crystal; symmetry; case; functional; remark; result; expt.
Ta₂Nb₂CN₃; P3m1; biaxially strained by +1% in the (0001) plane; PBE; -; "length of lattice vector a 3.036 Å; lattice parameter c 11.04 Å; mass density 11.35 g/cm^3; average nearest-neighbor distance 2.210 Å; minimum first-shell distance around Ta 2.200 Å; largest Ta–ligand distance in the first coordination shell 2.268 Å"; -
SnGeBi₂Te₅; R3m; biaxially strained by -1.2% in the (0001) plane; rev-vdW-DF2; -; "length of lattice vector a 4.299 Å; lattice parameter c 55.06 Å; mass density 7.049 g/cm^3; average nearest-neighbor distance 3.019 Å; minimum first-shell distance around Te 2.864 Å; largest Te–ligand distance in the first coordination shell 3.289 Å"; -
Al₃BN₄; P3m1; -; LDA; -; "length of lattice vector a 2.963 Å; lattice parameter c 9.578 Å; mass density 3.370 g/cm^3; average nearest-neighbor distance 1.745 Å; minimum first-shell distance around B 1.507 Å; largest B–ligand distance in the first coordination shell 1.507 Å"; -
PbOsAs₂; R3m; 4 GPa; PBEsol; -; "length of lattice vector a 3.964 Å; lattice parameter c 21.36 Å; mass density 9.379 g/cm^3; average nearest-neighbor distance 2.430 Å; mean distance between the osmium site and the 4 closest atoms 2.337 Å"; -
W₃GeSi₅; Cm; -; PBE; -; "length of lattice vector a 8.568 Å; b-axis length 3.246 Å; lattice parameter c 9.747 Å; mass density 10.12 g/cm^3; average nearest-neighbor distance 2.618 Å; β (conventional cell) 112.3 °"; -
ordered SrZr₀.₅Ti₀.₅O₃; P4/mcc; -; PBEsol; -; "length of lattice vector a 5.605 Å; lattice parameter c 8.144 Å; mass density 5.325 g/cm^3; average nearest-neighbor distance 2.106 Å; minimum first-shell distance around Sr 2.597 Å; largest Sr–ligand distance in the first coordination shell 3.112 Å"; -
HfZrNbS₆; P3m1; biaxially strained by -1.2% in the (0001) plane; PBE+D3(BJ); -; "length of lattice vector a 3.478 Å; lattice parameter c 17.23 Å; mass density 5.105 g/cm^3; average nearest-neighbor distance 2.511 Å; minimum first-shell distance around S 2.496 Å; largest S–ligand distance in the first coordination shell 2.528 Å"; -
SnBi₂Sb₂Te₇; P3̄m1; -; PBE+D3(BJ); -; "length of lattice vector a 4.352 Å; lattice parameter c 23.60 Å; mass density 7.179 g/cm^3; average nearest-neighbor distance 3.074 Å; minimum first-shell distance around Te 3.022 Å; largest Te–ligand distance in the first coordination shell 3.247 Å"; -
Na3SbO3; I-43m; at 6 GPa; PBEsol; -; "length of lattice vector a 9.145 Å; mass density 4.146 g/cm^3; average nearest-neighbor distance 2.104 Å; minimum first-shell distance around Sb 1.946 Å; largest Sb–ligand distance in the first coordination shell 1.946 Å; dilatation ΔV/V -10.14 %"; -
chalcopyrite CuBS₂; -; biaxially strained by -1.2% in the (001) plane; PBEsol; -; "length of lattice vector a 4.887 Å; lattice parameter c 9.128 Å; mass density 4.220 g/cm^3; average nearest-neighbor distance 2.007 Å; minimum first-shell distance around S 1.934 Å; largest S–ligand distance in the first coordination shell 1.934 Å"; unstrained CuBS2 (I-42d): a = 5.044, c = 8.947 Å (powder X-ray diffraction)
Y2CdO4; I4/mmm; at 4 GPa; PBEsol; -; "length of lattice vector a 4.055 Å; lattice parameter c 11.13 Å; mass density 6.427 g/cm^3; average nearest-neighbor distance 2.178 Å; mean distance between the cadmium site and the 4 closest atoms 2.028 Å"; -
fcc Ni; -; -; PBE; -; "length of lattice vector a 3.518 Å; mass density 8.956 g/cm^3; average nearest-neighbor distance 2.487 Å"; a = 3.52 Å (cubic, 300 K), density 8.9 g/cm³ (fibre)
PdAg₂; Immm; 3 GPa; PBE; -; "length of lattice vector a 2.879 Å; b-axis length 4.002 Å; lattice parameter c 8.569 Å; mass density 10.84 g/cm^3; average nearest-neighbor distance 2.835 Å; minimum first-shell distance around Ag 2.831 Å"; -
LaBiAl₂O₆; P4₂/mcm; biaxially strained by -2% in the (001) plane; r2SCAN; -; "length of lattice vector a 5.216 Å; lattice parameter c 7.757 Å; mass density 7.835 g/cm^3; average nearest-neighbor distance 2.005 Å; minimum first-shell distance around Bi 2.484 Å; largest Bi–ligand distance in the first coordination shell 2.884 Å"; -
Hf₂Zr₂AuCu; C2/m; biaxially strained by -3% in the (010) plane; PBEsol; -; "length of lattice vector a 11.33 Å; b-axis length 3.313 Å; lattice parameter c 6.228 Å; mass density 11.80 g/cm^3; average nearest-neighbor distance 2.838 Å; minimum first-shell distance around Zr 2.821 Å"; -
ordered Hf₀.₅Zr₀.₅O₂; Pmmn; biaxially strained by +2.4% in the (001) plane; PBE; -; "length of lattice vector a 3.692 Å; b-axis length 3.692 Å; lattice parameter c 10.42 Å; mass density 7.803 g/cm^3; average nearest-neighbor distance 2.095 Å; minimum first-shell distance around Hf 2.090 Å"; -
BeZn₃S₄; P3m1; biaxially strained by +2% in the (112̄0) plane; r2SCAN; -; "length of lattice vector a 3.756 Å; lattice parameter c 12.50 Å; mass density 3.688 g/cm^3; average nearest-neighbor distance 2.263 Å; minimum first-shell distance around Be 2.129 Å; largest Be–ligand distance in the first coordination shell 2.290 Å"; -
W₃Mo₃Co₇; R3m; uniaxial [0001] strain of +2%; PBEsol; -; "length of lattice vector a 4.666 Å; lattice parameter c 25.79 Å; mass density 12.82 g/cm^3; average nearest-neighbor distance 2.472 Å; minimum first-shell distance around Mo 2.654 Å; largest Mo–ligand distance in the first coordination shell 3.003 Å"; -
ordered GaAs₀.₆Sb₀.₄; R3m; 2 GPa; PBE; -; "length of lattice vector a 4.151 Å; lattice parameter c 50.89 Å; mass density 5.358 g/cm^3; average nearest-neighbor distance 2.499 Å; minimum first-shell distance around As 2.457 Å; largest As–ligand distance in the first coordination shell 2.517 Å"; -
CoSb₆Te₂; P6̄2m; 4 GPa; LDA; -; "length of lattice vector a 8.097 Å; lattice parameter c 3.737 Å; mass density 8.177 g/cm^3; average nearest-neighbor distance 2.836 Å; minimum first-shell distance around Te 3.201 Å; largest Te–ligand distance in the first coordination shell 3.221 Å"; -
Ti₂TaPd₃Ge₃; Amm2; biaxially strained by +3% in the (100) plane; r2SCAN; -; "length of lattice vector a 3.626 Å; b-axis length 11.68 Å; lattice parameter c 6.789 Å; mass density 9.400 g/cm^3; average nearest-neighbor distance 2.582 Å; minimum first-shell distance around Pd 2.493 Å"; -
WSTe; P-6m2; -; PBE+D3(BJ); -; "length of lattice vector a 3.308 Å; lattice parameter c 12.94 Å; mass density 9.304 g/cm^3; average nearest-neighbor distance 2.569 Å; minimum first-shell distance around S 2.443 Å; largest S–ligand distance in the first coordination shell 2.443 Å"; -
Ti2Si3C5; P3m1; at 20 GPa; PBEsol; -; "length of lattice vector a 3.079 Å; lattice parameter c 12.64 Å; mass density 3.840 g/cm^3; average nearest-neighbor distance 1.867 Å; minimum first-shell distance around Si 1.813 Å; largest Si–ligand distance in the first coordination shell 1.871 Å"; -
Rb3FeSi2O7; C2/c; -; PBE+U; -; "length of lattice vector a 9.217 Å; b-axis length 17.09 Å; lattice parameter c 7.522 Å; β (conventional cell) 126.9 °"; -
ZrPCl; P3m1; -; PBE+D3(BJ); -; "length of lattice vector a 3.656 Å; lattice parameter c 5.899 Å; mass density 3.833 g/cm^3; average nearest-neighbor distance 2.572 Å; minimum first-shell distance around Cl 2.712 Å; largest Cl–ligand distance in the first coordination shell 2.712 Å"; -
ordered Si₀.₅Sn₀.₅; R3m; -; PBEsol; -; "length of lattice vector a 4.222 Å; lattice parameter c 52.12 Å; mass density 4.544 g/cm^3; average nearest-neighbor distance 2.521 Å; minimum first-shell distance around Si 2.349 Å; largest Si–ligand distance in the first coordination shell 2.599 Å"; -
ordered Sn₀.₅Ge₀.₅O₂; Cmmm; 7.5 GPa; PBEsol; -; "length of lattice vector a 6.378 Å; b-axis length 6.471 Å; lattice parameter c 3.034 Å; mass density 6.773 g/cm^3; average nearest-neighbor distance 1.911 Å; minimum first-shell distance around Ge 1.864 Å"; -
ErGa2; P6/mmm; -; PBEsol; -; "length of lattice vector a 4.369 Å; lattice parameter c 3.527 Å; mass density 8.734 g/cm^3; average nearest-neighbor distance 2.708 Å; minimum first-shell distance around Ga 2.523 Å; largest Ga–ligand distance in the first coordination shell 2.523 Å"; a = 4.18, c = 4.016 Å (diffraction)
ordered Mg₀.₅Zn₀.₅GeO₃; Pmc2₁; -; PBE; -; "length of lattice vector a 7.397 Å; b-axis length 5.055 Å; lattice parameter c 5.155 Å; mass density 5.702 g/cm^3; average nearest-neighbor distance 1.942 Å"; -
Cd₃Mn₂Te₅; R3̄m; -; PBEsol; not the ground state; "length of lattice vector a 4.140 Å; lattice parameter c 51.03 Å; mass density 7.139 g/cm^3; average nearest-neighbor distance 2.880 Å; minimum first-shell distance around Cd 2.923 Å; largest Cd–ligand distance in the first coordination shell 3.087 Å"; -
hexagonal La₂O₃; P3̄m1; biaxially strained by -1.6% in the (0001) plane; r2SCAN; -; "length of lattice vector a 3.868 Å; lattice parameter c 6.243 Å; mass density 6.688 g/cm^3; average nearest-neighbor distance 2.411 Å; minimum first-shell distance around La 2.336 Å; largest La–ligand distance in the first coordination shell 2.712 Å"; "unstrained La2O3 (P-3m1): density 6.51 g/cm³ (approximate); unstrained La2O3 (hP5, P-3m1): a = 3.94 Å"
ordered In₀.₅Ga₀.₅S₀.₅Se₀.₅; P3m1; -; PBE+D3(BJ); -; "length of lattice vector a 3.817 Å; lattice parameter c 16.00 Å; mass density 4.861 g/cm^3; average nearest-neighbor distance 2.505 Å"; -